DFT results

Task: estimate the r²SCAN result for AlB2-type MnB2 [P6/mmm].
Answer: normalized volume derivative of the magnetic moment, (V/M)(dM/dV) 1.18 and K 188 GPa
Experimentally, MnB2 (P6/mmm) has a bulk modulus of 169.9 GPa (powder, X-ray diffraction in a diamond anvil cell).

Task: estimate the r²SCAN result for TiNbCo4 [F-43m, #216].
Answer: normalized volume derivative of the magnetic moment, (V/M)(dM/dV) 1.70 and K 200 GPa

Task: estimate the r²SCAN result for Ba2LaCu3O7 [Pmmm, #47].
Answer: normalized volume derivative of the magnetic moment, (V/M)(dM/dV) 0.99 and K 123 GPa

Q: What does r²SCAN give for Gd2Ni12P7 [P-6, #174]?
A: The normalized volume derivative of the magnetic moment, (V/M)(dM/dV) is 0.02 and the K is 182 GPa.

Q: What does r²SCAN give for L10 CoPt [P4/mmm, #123]?
A: The normalized volume derivative of the magnetic moment, (V/M)(dM/dV) is 0.32 and the K is 228 GPa.

Q: What does r²SCAN give for Zr2VS4 [C2/m, #12]?
A: The normalized volume derivative of the magnetic moment, (V/M)(dM/dV) is 1.04 and the K is 83.5 GPa.

Task: estimate the r²SCAN result for Ba2SrZn [P4/mmm].
Answer: normalized volume derivative of the magnetic moment, (V/M)(dM/dV) 0.49 and K 14.4 GPa

Task: estimate the r²SCAN result for V2CoSi [Ama2].
Answer: normalized volume derivative of the magnetic moment, (V/M)(dM/dV) 4.54 and K 210 GPa